[r2SCAN+rVV10] C₁₂H₁₄N₄S₂ in P1̄: volume = 10 Å³ per atom [observed: volume = 10.66 Å³/atom (293 K, diffraction)]
[r2SCAN+rVV10] Ge4TeSe3 in R3m: band centre from the valence band top (filled shells, Te 5p) = -3.54 eV, electrons per atom (filled shells, Se 4p) = 4.3, band centre from the valence band top (filled shells, Se 4p) = -3.75 eV
[r2SCAN+rVV10 shifted to the HSE06 gap] YAlS₃ in Ama2: refractive index at 589 nm (along a) = 2.29, refractive index at 589 nm (along b) = 2.21, refractive index at 589 nm (along c) = 2.30
[r2SCAN meta-GGA] YPtZn in P-62m: shear modulus = 33.3 GPa, Young's modulus = 90.9 GPa, Poisson ratio = 0.36, density = 9.92 g/cm³, hydrostatic bulk modulus = 112 GPa, universal anisotropy index = 0.13
[r2SCAN meta-GGA] SrMn₆As₄ in P6̄m2: nearest neighbours (Mn–As) = 2.54 Å, nearest neighbours (Sr–As) = 3.09 Å
[r2SCAN+U+rVV10] Rb₂NiBr₂Cl₂ in Cmmm: net magnetic moment = 0.0 μB per atom
[r2SCAN meta-GGA] Sc₆P₂Te₃S in C2/m: states at the Fermi level = 0.48 per eV per atom
[r2SCAN+rVV10] RbSnP in P6₃mc: field gradient Vzz (Rb) = -5.20 ×10²¹ V/m², field gradient's asymmetry (Rb) = 0.00, quadrupole coupling size (Rb) = 16.8 MHz, highest NQR line (Rb) = 8.40 MHz, field gradient Vzz (Sn) = -17.5 ×10²¹ V/m², field gradient's asymmetry (Sn) = 0.00
[r2SCAN+rVV10] TlAg₂RhBr₆ in R3̄: energy above hull = 46 meV/atom, cohesive energy = 2.89 eV/atom, density = 5.84 g/cm³, formation energy with spin-orbit coupling = -0.529 eV/atom
[r2SCAN meta-GGA] Zr₄GeC₃ in P6₃/mmc: field gradient Vzz (Ge) = -21.1 ×10²¹ V/m², field gradient's asymmetry (Ge) = 0.00, quadrupole coupling size (Ge) = 100 MHz, highest NQR line (Ge) = 16.7 MHz
[r2SCAN meta-GGA] Yb₃GeO in Pnma: electrons per atom (filled shells, Yb 5d) = 1.4, band centre from the Fermi level (filled shells, Yb 5d) = -3.59 eV, electrons per atom (filled shells, Yb 4f) = 13.8, band centre from the Fermi level (filled shells, Yb 4f) = -0.32 eV, electrons per atom (filled shells, Ge 4s) = 1.1, band centre from the Fermi level (filled shells, Ge 4s) = -8.60 eV
[r2SCAN+rVV10] PtBr2 in P21/c: formation energy = -0.3 eV per atom [observed: PtBr2 (phase not stated): formation enthalpy = -0.283 eV/atom (298 K)]
[r2SCAN meta-GGA] TlCu2Se2 in I4/mmm: colour CIELAB (L*) = 63, colour CIELAB (a*) = -3, colour CIELAB (b*) = 1, colour CIELAB (C*) = 4
[r2SCAN meta-GGA] Co2RhIr9 in P4/mmm: resistivity times mean free path along worst axis = 10.7 ×10⁻¹⁶ Ω m²
[r2SCAN+rVV10] Y8CTe3Se3 in R-3m: permittivity at 633 nm (ε1) = -0.84, permittivity at 633 nm (ε2) = 8.8
[r2SCAN+rVV10] Rb₂AgLuI₆ in Fm3̄m: volume = 41 Å³ per atom
[r2SCAN meta-GGA] SrAl₃Ge in I4mm: field gradient Vzz (Sr) = 0.21 ×10²¹ V/m², field gradient's asymmetry (Sr) = 0.00, quadrupole coupling size (Sr) = 1.53 MHz, highest NQR line (Sr) = 0.255 MHz, field gradient Vzz (Ge) = 1.60 ×10²¹ V/m², field gradient's asymmetry (Ge) = 0.00
[r2SCAN meta-GGA] V4AlC2Sb in P-6m2: shear modulus = 77.9 GPa, Young's modulus = 202 GPa, Poisson ratio = 0.29, density = 6.13 g/cm³, hydrostatic bulk modulus = 163 GPa, universal anisotropy index = 0.11
[r2SCAN meta-GGA] HoAu2Si2 in I4/mmm: absorption of a small sphere in water (400 to 700 nm) = 13 μm²/μm³, absorption of a small sphere in water (700 to 1350 nm) = 6.1 μm²/μm³
[r2SCAN+rVV10] K2U2TiTe6 in C2/m: states at the Fermi level per eV per atom of its element (U 6d) = 0.11, states at the Fermi level per eV per atom of its element (U 5f) = 0.83, states at the Fermi level per eV per atom of its element (Ti 3d) = 0.92, states at the Fermi level per eV per atom of its element (Te 5s) = 0.002, states at the Fermi level per eV per atom of its element (Te 5p) = 0.11
[r2SCAN meta-GGA] Ta2Cr3Cu in P63/mmc: net magnetic moment = 0.0 μB per atom
[r2SCAN+rVV10] Ba₂SnBiAs in P2₁/m: permittivity at 633 nm (ε1) = 12, permittivity at 633 nm (ε2) = 9.4
[r2SCAN meta-GGA] Y6RhSe3S2 in C2/m: mean Bader basin volume (Y) = 15.7 Å³, mean Bader basin volume (Rh) = 32.8 Å³, mean Bader basin volume (Se) = 31.8 Å³, mean Bader basin volume (S) = 27.6 Å³
[r2SCAN meta-GGA] ZrCoPt2 in P4/mmm: net magnetic moment = 0.0 μB per atom